DFT results

Compound & Symmetry & Functional & Formation energy [eV per atom] & expt. \\
\hline
CaPtSb$_2$ & P4/nmm & r²SCAN & -0.73 & - \\
AcBrO & P4/nmm & rev-vdW-DF2 & -3.13 & - \\
GdBiTe & P4/nmm & r²SCAN & -1.19 & - \\
CoLa$_2$MnO$_6$ & P2$_1$/c & GGA-PBE & -2.45 & - \\
AgBr$_6$Cs$_2$Tl & Fm$\bar{3}$m & r²SCAN+rVV10 & -1.22 & - \\
CuZrTi2S6 & R-3 & r²SCAN & -1.43 & - \\
Ca$_2$Si$_5$Sr$_3$ & Cmcm & r²SCAN & -0.56 & - \\
Bi$_2$ClInO$_4$ & P4/mmm & r²SCAN+rVV10 & -1.59 & - \\
Be$_2$Co$_3$Gd & P6/mmm & r²SCAN & -0.15 & - \\
Li$_3$NaO$_4$Ti & I222 & r²SCANh & -2.44 & - \\
Li2Ag3Ni2F10 & I4/mmm & r²SCAN+U & -2.00 & - \\
paradamite (AsHO$_5$Zn$_2$) & - & r²SCAN+rVV10 & -1.52 & AsHO5Zn2 (Pnnm): formation enthalpy -1402 kJ/mol, or -1.614 eV/atom (powder, 298.15 K, acid-solution calorimetry in 5 N HCl) \\